{"compound": "L12-ordered Ni3Co", "method": "HSE06", "volume [Å³ per atom]": 11.1}
{"compound": "L12 Mn3Ge", "space_group": "Pm-3m", "method": "PET-OMat-S (machine-learned potential)", "volume [Å³ per atom]": 12.2}
{"compound": "trigonal SnSi11", "space_group": "P3m1, #156", "method": "r2SCAN", "volume [Å³ per atom]": 21.2}
{"compound": "Ca4N2ClI", "space_group": "R-3m", "system": "+2.4% biaxial strain in the (11-20) plane", "method": "SevenNet-l3i5 (machine-learned potential)", "volume [Å³ per atom]": 22.0}
{"compound": "rhombohedral Ag2SrSnCl6", "space_group": "R3, #146", "method": "PBE0", "volume [Å³ per atom]": 28.4}
{"compound": "tetragonal Au2InBS4", "space_group": "I-4, #82", "method": "PBEsol", "volume [Å³ per atom]": 19.3}
{"compound": "tetragonal La2ScZn", "space_group": "P4mm, #99", "method": "PBEsol", "volume [Å³ per atom]": 25.9}
{"compound": "monoclinic BaZnCu2", "space_group": "C2/m, #12", "method": "PBEsol", "volume [Å³ per atom]": 21.5}
{"compound": "cubic BaCd4La", "space_group": "F-43m, #216", "method": "HSE12", "volume [Å³ per atom]": 28.4}
{"compound": "antiperovskite Mg3NP", "method": "rSCAN", "volume [Å³ per atom]": 14.3}
{"compound": "tetragonal BaCuGaSn2", "space_group": "I4mm, #107", "method": "r2SCAN+SOC", "volume [Å³ per atom]": 24.7}
{"compound": "tetragonal BeCd3O4", "space_group": "I-42m, #121", "method": "r2SCAN+D3(BJ)", "volume [Å³ per atom]": 13.0}
{"compound": "Y2TaNbO8", "space_group": "P2", "method": "HSEsol+SOC", "volume [Å³ per atom]": 11.9}
{"compound": "monoclinic aluminum oxide", "space_group": "C2/m, #12", "method": "r2SCAN", "volume [Å³ per atom]": 9.0, "measured": "Al2O3 (R-3c): volume 8.49 Å³/atom (298 K, diffraction)"}
{"compound": "cubic WMnFeAl", "space_group": "F-43m, #216", "system": "(001) plane strained biaxially by +2%", "method": "r2SCAN+rVV10", "volume [Å³ per atom]": 12.6}
{"compound": "hexagonal HgZnSe2", "space_group": "P63mc, #186", "method": "PBEsol", "volume [Å³ per atom]": 25.5}
{"compound": "tetragonal Hg3WN4", "space_group": "I-42m, #121", "method": "PBEsol", "volume [Å³ per atom]": 15.8}
{"compound": "Al2S2Se", "space_group": "Imm2", "method": "PET-OMAD-S+D3(BJ) (machine-learned potential)", "volume [Å³ per atom]": 21.1}
{"compound": "orthorhombic TaW3", "space_group": "Immm, #71", "system": "(001) plane strained biaxially by -2%", "method": "EAM (force field)", "volume [Å³ per atom]": 15.9}
{"compound": "rhombohedral ScGaN2", "space_group": "R-3m, #166", "method": "MACE-MPA-0 (machine-learned potential)", "volume [Å³ per atom]": 10.5}
{"compound": "Ta2VMnCo2", "space_group": "C2/m", "method": "PBEsol", "volume [Å³ per atom]": 12.9}
{"compound": "In4N2PAs", "space_group": "Pm", "method": "r2SCAN", "volume [Å³ per atom]": 20.9}
{"compound": "orthorhombic Ca2RhCuGa", "space_group": "Imm2, #44", "system": "at p = 2 GPa", "method": "HISS", "volume [Å³ per atom]": 20.4}
{"compound": "trigonal In5GaP4As2", "space_group": "P3m1, #156", "method": "PET-MAD-S 1.6 (machine-learned potential)", "volume [Å³ per atom]": 25.7}
{"compound": "tetragonal Sr4CaTe5", "space_group": "I4/mmm, #139", "method": "r2SCAN+rVV10", "volume [Å³ per atom]": 36.1}
{"compound": "monoclinic SnSi3Ge2N8", "space_group": "Pm, #6", "method": "LDA", "volume [Å³ per atom]": 11.6}
{"compound": "monoclinic sulfur mononitride", "space_group": "P21/c, #14", "method": "PET-OMat-S+D3(BJ) (machine-learned potential)", "volume [Å³ per atom]": 16.9}
{"compound": "orthorhombic PbHg2ZnTe4", "space_group": "Pmm2, #25", "method": "mBEEF", "volume [Å³ per atom]": 36.0}
{"compound": "cubic AlIn3P4", "space_group": "P-43m, #215", "system": "-3% [111] uniaxial strain", "method": "PET-MAD-S 1.6 (machine-learned potential)", "volume [Å³ per atom]": 23.9}
{"compound": "rhombohedral GaAlAsSb", "space_group": "R3m, #160", "system": "(0001) plane strained biaxially by -2%", "method": "PET-OMat-S (machine-learned potential)", "volume [Å³ per atom]": 26.2}
{"compound": "tetragonal Zr2Sn", "space_group": "I4/mmm, #139", "method": "PET-OMAD-S (machine-learned potential)", "volume [Å³ per atom]": 21.8}
{"compound": "hexagonal BaCaAs2", "space_group": "P-6m2, #187", "method": "PBEsol", "volume [Å³ per atom]": 30.6}